DFT results

As measured, BaSrZnWO6 (Fm-3m) has a band gap of 3.5 eV (powder, 295 K, diffuse reflectance). tetragonal BaSrZnWO6 (I-4) (ISPIN = 1) was studied in hybrid DFT (HSE06), where its computed least direct gap equals 4.68 eV and its density equals 7.30 g/cm³.

Aurivillius-phase SrBi4Ti4O15 (Cmc21) was studied in hybrid DFT (HSE06), where its computed least direct gap equals 4.16 eV.

Within hybrid DFT (HSE06), monoclinic KCr3S5 (C2/m) is found to have a computed least direct gap of 2.35 eV.

Within hybrid DFT (HSE06), rhombohedral Cu4SnP10 (R3m) is found to have a computed least direct gap of 1.49 eV and a computed band gap with spin-orbit coupling of 1.04 eV.